Simulation summary

Ti2NF2I in Pmmm, on the lattice of Ti2NF2Br by r2SCAN+rVV10 => computed band gap E_g 0.00 eV
CoPt₃Ge₂Si₂ in Pm, No. 6 by GGA-PBE => computed band gap E_g 0.00 eV
InBr in Cmcm, on the lattice of InI by GGA-PBEsol => computed band gap E_g 1.21 eV [experiment: InBr (Cmcm): band gap 2.13 eV (an indirect exciton gap, at 2 K, by wavelength-modulated absorption, on a single crystal)]
ZrGe₄SiN₈ in C2/m, No. 12 by HSE => computed band gap E_g 2.01 eV
α-lithium gallium oxide in R3̄m, No. 166 by GGA-PBEsol => computed band gap E_g 3.98 eV [experiment: LiGaO2 (Pna21): band gap 5.6 eV (powder, optical band gap)]
SnZrGe2Si2N8 in Pm, +3% biaxial strain in the (010) plane, other dimensions held by r2SCANh => computed band gap E_g 2.44 eV
AgCd₂FeTe₄ in Cm, No. 8, ε_biax = +3% in the (001) plane by GGA-PBE => computed band gap E_g 0.00 eV
WTiS₄ in Imma, No. 74, pressure: 20 GPa by GFN1-xTB (tight binding) => computed band gap E_g 0.00 eV
FeB-type hafnium monosilicide, +4.5% [010]/[100] shear strain by GGA-PBEsol => computed band gap E_g 0.00 eV
C40 chromium disilicide, uniaxial [0001] strain of -1.2% by GW (G0W0@PBE) => computed band gap E_g 0.45 eV [experiment: unstrained CrSi2 (P6222): band gap 0.35 eV]
HfZrO4 in P21, -1.6% biaxial strain in the (100) plane by GGA-PBE => computed band gap E_g 3.72 eV
Si3N4 in I-43d, on the lattice of Ge3N4 by HSE06@PBE => computed band gap E_g 4.27 eV [experiment: unstrained Si3N4 (amorphous): band gap 5.0 eV (stoichiometric)]
In3GaO6 in R3 by BLYP => computed band gap E_g 1.49 eV
AlAsO4 in I-4, -1.6% biaxial strain in the (001) plane by GGA-PBE => computed band gap E_g 4.49 eV
carbon in Fd3̄m, No. 227 by r2SCAN+D3(BJ)-ATM => computed band gap E_g 4.37 eV [experiment: band gap 5.5 eV (diamond, 300 K)]
ordered In₀.₂₅Ga₀.₇₅Se in P3m1, No. 156 by r2SCAN+D3(BJ) => computed band gap E_g 1.12 eV
Ga3Al5As8 in P3m1, P3m1 order with 38% unlike pairs by HSE06@PBE => computed band gap E_g 1.71 eV
Si2GeC in Cm, -1% uniaxial strain along [010] by GGA-PBE => computed band gap E_g 0.00 eV
HfGeO4 in Cmmm, on the lattice of TiGeO4 by GW (G0W0@PBEsol) => computed band gap E_g 3.81 eV
TiSn₂SSe₅ in P3m1, No. 156, [112̄0] axis strained by +3%, remaining dimensions unchanged by HSE03 => computed band gap E_g 0.62 eV
beta-molybdenum digermanide by revTPSS => computed band gap E_g 0.00 eV [experiment: MoGe2 (phase not stated): band gap 0 eV (metallic, no gap)]
ordered Sn₀.₅Ge₀.₅Te in P4mm, No. 99 by LDA (remark: doubtful: it relaxed to a cell whose proportions differ from the given one's by over 8%) => computed band gap E_g 0.00 eV
orthorhombic indium monosulfide in Pnnm, No. 58, ε_biax = -0.75% in the (001) plane by GGA-PBEsol => computed band gap E_g 0.79 eV [experiment: unstrained InS (Pnnm): band gap 1.9 eV (single crystal, 300 K, optical measurements)]
Sn₃GeSSe₂Te, nanosheet, lattice fixed to that of Pb₃GeSSe₂Te by GGA-PBE => computed band gap E_g 1.04 eV
GeC₃O₈ in C2, No. 5 by LDA => computed band gap E_g 4.28 eV
NASICON-type RbSn₂P₃O₁₂, [0001] axis strained by +1.6%, remaining dimensions unchanged by r²SCAN => computed band gap E_g 4.37 eV
β1-K₂ThF₆ by HSE => computed band gap E_g 8.99 eV
indium monotelluride in P6̄m2, No. 187 by LDA (VWN) (remark: doubtful: the gap is so narrow that the bands may be crossed or inverted) => computed band gap E_g 0.04 eV [experiment: InTe (I4/mcm): band gap 0.22 eV (polycrystal, optical absorption)]
V₂RuCoGe₂ in Pmn2₁, No. 31 by GGA-PBE => computed band gap E_g 0.00 eV
cesium hexafluoroantimonate in R3̄, No. 148 by HSE06@PBE => computed band gap E_g 7.69 eV
HfAsI in P3m1, No. 156, ε_biax = -2% in the (0001) plane by HSE => computed band gap E_g 1.76 eV
ordered In₀.₅Al₀.₅N in P4/mmm, No. 123 by HSE06@PBE => computed band gap E_g 2.37 eV [experiment: In0.5Al0.5N (alloy, wurtzite, P63mc): optical gap 2.56 eV (film, sputtered on sapphire, degenerate n-type 10^20-10^21 cm-3, Burstein-Moss shifted)]